Calculated properties

crystal, symmetry, system, method, remark, result, experiment
1T-TiSe2, P-3m1, "P substituting for Se, 25% P", TPSS, -, "near-Fermi-level density of states (DOS, window half-width ≈ 0.4 eV) 0.429 states/eV per atom", -
dyscrasite (Ag3Sb), No. 25, "Mg_Ag center (site 3 of 3), 16.7% Mg", DFT-LDA, -, "near-Fermi-level density of states (DOS, window half-width ≈ 0.4 eV) 0.306 states/eV per atom", -
rutile-type ruthenium(IV) oxide, -, -, DFT (PBEsol), "doubtful: the average over energy may be far from the value at the Fermi level itself, and can even change the other way", "near-Fermi-level density of states (DOS, window half-width ≈ 0.4 eV) 0.641 states/eV per atom", -
In4AlN5, No. 12, -, DFT (PBEsol), -, V/N 11.7 Å³ per atom, -
KBiTe2, No. 166, under -0.8% of biaxial strain in the (0001) plane, hybrid DFT (HSE06), -, calculated widest gap in the density of states around EF 1.775 eV; calculated E_gap (HOMO-LUMO) 1.775 eV, -
Rh2CdGe3, No. 42, -, DFT (PBE), -, "near-Fermi-level density of states (DOS, window half-width ≈ 0.4 eV) 0.467 states/eV per atom", -
bismuth telluride, -, "P_Te center (6-fold site) in a sheet, 1 in 21", optB86b-vdW, doubtful: it includes the strain energy of another functional's geometry, ΔE_sub 1.57 eV, -
Sc4AlGaN6(010) surface, No. 12, 4.6 Å film, r2SCAN+D3(BJ), -, WF 3.05 eV, -
TiAg3, Pm-3m, "(111) surface, 9.4 Å film", DFT-LDA, -, "near-Fermi-level density of states (DOS, window half-width ≈ 0.2 eV) 1.219 states/eV per atom; spin polarization ratio near the Fermi energy 55.03 %; highest spin moment of any atom 1.550 Bohr magnetons", -
copper antimony disulfide(100) surface, No. 62, 6.0 Å film, DFT (PBEsol), -, IP 5.02 eV, CuSbS2 (Pnma): ionisation energy = 4.98 eV (XPS)
hafnium germanate(001) surface, No. 88, 5.3 Å film, DFT (PBEsol), -, CBM depth below vacuum 4.17 eV, -
Sr2ZrTiO6(100) surface, No. 87, 8.4 Å film, DFT (PBEsol), -, mean nearest-neighbour distance 2.038 angstrom; slab thickness between the outermost nuclei 7.617 angstrom; shortest nearest-neighbor distance 1.757 angstrom, -
L-antimony(III) oxyfluoride, -, -, PBE+D3(BJ), -, calculated widest gap in the density of states around EF 3.210 eV; calculated E_gap (HOMO-LUMO) 3.210 eV, -
Ti2SeS, No. 44, "Te_Se center, 25% Te", DFT-LDA, -, "near-Fermi-level density of states (DOS, window half-width ≈ 0.4 eV) 0.368 states/eV per atom", -
silver fluorosulfate, No. 12, "two-dimensional (2D) nanosheet, 2 layers", DFT-LDA, -, calculated minimum direct band gap 1.950 eV, -
FeCo2Ni2, -, "(100) film, about 11 Å thick (on the ordered crystal's own axes), with Mn for the outermost Co", DFT (r2SCAN), -, magnetic moment 1.88 Bohr magnetons per atom, -
AgIn, P-6m2, "Au substituting for Ag, 1 in 18", PW91, doubtful: it includes the strain energy of another functional's geometry, ΔE_sub -0.21 eV, -
LiAsSe2(010) surface, No. 9, 5.4 Å film, HSE06+D3(BJ), -, calculated energy band gap 1.70 eV, bulk LiAsSe2 (Cc): optical gap = 1.06 eV (at an unstated temperature)
Ti2CN, No. 123, -, DFT (r2SCAN), -, "near-Fermi-level density of states (DOS, window half-width ≈ 0.4 eV) 0.289 states/eV per atom", -
Li2CdPb, No. 225, -, DFT (PBE), doubtful, "near-Fermi-level density of states (DOS, window half-width ≈ 0.4 eV) 0.277 states/eV per atom", -
α-germanium nitride, -, "C_N center (site 3 of 4), 1 in 16", DFT-LDA, doubtful, total magnetic moment per cell 0.333 Bohr magnetons; highest spin moment of any atom 0.083 Bohr magnetons, -
Ga4SbP3, No. 215, -, PET-MAD-S 1.6 (machine-learned potential), -, V/N 22.2 Å³ per atom, -
m-zirconium dioxide, -, "neutral Zr_i center, 24-atom cell", DFT (PBE), -, maximum change in position of a host atom 0.334 angstrom, -
Ba2TiSnO6, No. 38, "neutral V_Sn center, 40-atom cell", DFT-LDA, -, total magnetic moment per cell 3.994 Bohr magnetons; highest spin moment of any atom 0.276 Bohr magnetons, -